When the (11$\bar{2}$0) facet of HfSiC$_2$ (P6$_3$mc, No. 186) (8.4 Å thin film) is calculated with HSE06@PBE, the electron affinity is 2.8 eV. We ran DFT-PBE on the (11$\bar{2}$0) facet of In$_2$CS (R3m, No. 160) (7.7 Å thin film) and found that its ionization potential is 4.9 eV. We ran PET-OMat-S (machine-learned potential) on a substitutional Te impurity at the As site (site 4 of 5) in Al$_2$Ga$_3$As$_5$ (Cm, No. 8) (1/15 substitution) and found that its substitution energy is 0.5 eV. We ran DFT-HSE06 on the (10$\bar{1}$1) facet of rhombohedral Al$_4$C$_3$ (14.4 Å thin film) and found that its calculated smallest direct gap is 2.478 eV. We ran DFT-r2SCAN on the (010) facet of Ga$_2$InAs$_3$ (Cmc2$_1$, No. 36) (7.1 Å thin film) and found that its calculated smallest direct gap is 1.377 eV. We ran DFT-PBE on the (010) surface of HfZr2Ni3Al3 (Amm2) (11.8 Å film) (remark: doubtful: it includes the strain energy of another functional's geometry) and found that its surface energy is 2.1 J/m². When NaH (I4/mmm, No. 139) (with +1% equibiaxial strain applied parallel to (001)) is calculated with HSE06@PBE, the calculated widest gap near the Fermi level is 4.769 eV and the calculated gap between filled and empty levels is 4.769 eV. When the (110) facet of TaTiC$_2$ (P4/mmm, No. 123) (4.4 Å thin film) is calculated with DFT (LDA), the density of states within about 0.2 eV of the Fermi level is 0.381 states/eV per atom. We ran DFT-r2SCAN on a nanosheet of Pt$_3$ZrSeS$_7$ (remark: doubtful: the cell and its end members may not have kept one structure) and found that its energy of mixing from Pt4SeS7 and Zr4SeS7 as such sheets is 65.04 meV/atom. We ran DFT (LDA) on the (11$\bar{2}$0) facet of Zn$_2$SSe (P3m1, No. 156) (5.8 Å thin film) and found that its calculated band gap is 2.4 eV. When B33 ZrNi (Cmcm) is calculated with EAM (force field) (remark: doubtful: it relaxed to a cell whose proportions differ from the given one's by over 8%), the volume is 16 Å³ per atom. Measurements on it find a volume of 16.65 Å³/atom (diffraction). We ran HSE06@PBE on a sheet of Ge2BiSb3Te8 (Pm) (1 layer) and found that its calculated band gap is 0.7 eV. When a substitutional Sn impurity at the Ga site (site 1 of 2) in Bi$_3$Ga$_2$In (P3m1, No. 156) (with 25% tin) is calculated with DFT-r2SCAN, the density of states within about 0.4 eV of the Fermi level is 0.218 states/eV per atom. When a substitutional Sn impurity at the Zr site (site 1 of 2) in Nb$_2$Zr$_3$HfN$_6$ (P$\bar{6}$m2, No. 187) (with 16.7% tin) is calculated with AM05, the density of states within about 0.4 eV of the Fermi level is 0.328 states/eV per atom. We ran MACE-MPA-0 (machine-learned potential) on the (110) facet of zinc-blende MgO (4.9 Å thin film) and found that its surface energy is 1.4 J/m². Experimentally, MgO (Fm-3m) has a surface energy of 1.2 J/m² (single crystal, solid-vapour). When Sn$_4$CuAu$_3$ (P2/m, No. 10) is calculated with PET-OMAD-S (machine-learned potential), the bulk modulus is 85 GPa. When a nanosheet of BiSbSeTe$_2$ (R3m, No. 160) (1-layer) is calculated with PBE+D3(BJ) (remark: doubtful), the ionization potential is 5.5 eV. When the (110) surface of AuGa2 (Fm-3m) (8.8 Å film) is calculated with PBE+D3 (remark: doubtful: it includes the strain energy of another functional's geometry), the surface energy is 1.0 J/m². We ran DFT-PBEsol on the (110) facet of rock-salt LuS (Fm$\bar{3}$m, No. 225) (7.5 Å thin film) and found that its work function is 3.2 eV. We ran DFT-r2SCAN on a neutral Hf vacancy in TiZr$_2$HfN$_4$ (P4/mmm, No. 123) (calculated in a cell of 32 atoms) and found that its mean outward shift of the defect site's first shell of neighbours is 0.076 Å and its largest shift of a host atom is 0.095 Å. We ran DFT-HSE06 on a nanosheet of InCuTe$_2$ (P$\bar{4}$m2, No. 115) (N = 2 layers) and found that its electron affinity is 3.7 eV. When HfC (P6$_3$mc, No. 186) is calculated with HSEsol, the calculated gap between filled and empty levels is 0.095 eV. When a substitutional Sn impurity at the Si site (site 2 of 2) in Ti$_3$TaSi$_4$ (Pmmm, No. 47) (with 25% tin) is calculated with WC, the density of states within about 0.4 eV of the Fermi level is 0.631 states/eV per atom. When FeTlCs$_2$F$_6$ (Fm$\bar{3}$m, No. 225) is calculated with DFT (LDA), the lattice constant a is 8.970 Å. Measurements on it find a = 9.222 Å (cubic elpasolite). We ran DFT-PBE on the (111) facet of bcc Fe (Im$\bar{3}$m, No. 229) (7.4 Å thin film) and found that its mean distance to the nearest neighbour is 2.396 Å, its distance between the film's outermost nuclei is 6.378 Å and its shortest distance between two atoms is 2.369 Å. We ran HSEsol on a nanosheet of Sb$_2$Se$_3$ (Pnma, No. 62) (N = 2 layers) and found that its electron affinity is 4.2 eV. In experiments on Sb2Se3 (Pnma), the electron affinity is 4.15 eV. When Al$_5$YN$_6$ (P2/m, No. 10) is calculated with PW91, the calculated band gap is 2.0 eV. We ran DFT (LDA) on NbSiC$_2$ (P6$_3$mc, No. 186) and found that its energy of formation is 0.1 eV per atom. When a neutral Si-on-Be antisite in chalcopyrite BeSiAs2 (I-42d) (32-atom cell, from the pure elements) is calculated with PET-OMat-S (machine-learned potential), the defect formation energy is 2.2 eV. When a neutral Ga interstitial in NiGa2S4 (C2/m) (28-atom cell) is calculated with DFT-PBEsol (remark: doubtful: the moment doesn't fit the electron count, so bands are partly filled on this k-mesh), the net spin moment of the cell is 2.217 μB and the largest spin moment on one atom is 1.014 μB. When PtMnSb (F$\bar{4}$3m, No. 216) is calculated with DFT-PBE, the lattice constant a is 6.230 Å. As measured, it has a = 6.21 Å (diffraction). When SrCaTiRuO6 (Pmmm) is calculated with DFT-PBEsol, the net moment is 0.0 μB per atom.